Computed values

formula & symmetry & system & method & remark & result & experiment \\
\hline
NiY2Br & #62 & - & r²SCAN+rVV10 & - & magnetic moment 0.1 μB per atom & - \\
NiLaAs & #187 & (0001)-oriented surface, no spin & PBE & - & work function 2.0 eV & - \\
CrB-type YbSi & - & - & r²SCAN+rVV10 & - & calculated band gap 0.0 eV & - \\
Al5Pt3NiDy & #156 & - & r2SCAN & - & formation energy -0.9 eV per atom & - \\
Au5Rb & #191 & - & r2SCAN & - & magnetic moment 0.0 μB per atom & - \\
PbSiF6 & R-3 & - & r2SCAN & - & magnetic moment 0.0 μB per atom & - \\
Cl–Si(O)(O)–Si–H dimer at a strain of +0.5% & - & - & PBE & - & strain and crowding energy 0.86 eV per dimer; ionisation energy 5.27 eV & - \\
CsSb2F7 & #15 & - & r2SCAN & - & volume 18 Å³ per atom & volume = 18.57 Å³/atom (diffraction) \\
LaNiGa2 & Cmcm & - & PBEsol & - & density 7.49 g/cm³; states at Fermi level 0.54 per eV per atom & - \\
Ta-doped WSe2 (10^20.6 cm⁻³) grown at 950 °C with an anion share of 0.8 & - & - & VASP (PBEsol) & in holes, at the solubility limit & log10 of the doping limit per cm³ 20.98 & - \\
HgSeSO7 & #4 & (101)-oriented surface & r2SCAN & - & semilocal ionisation energy 9.27 eV; semilocal electron affinity 6.73 eV & - \\
Be-doped GaSb (10^18.85 cm⁻³) grown at 700 °C with an anion share of 1 & - & - & VASP (PBEsol) & - & log10 of the holes per cm³ 19.26; acceptor level 0.0100 eV; supersaturation -0.712 eV & - \\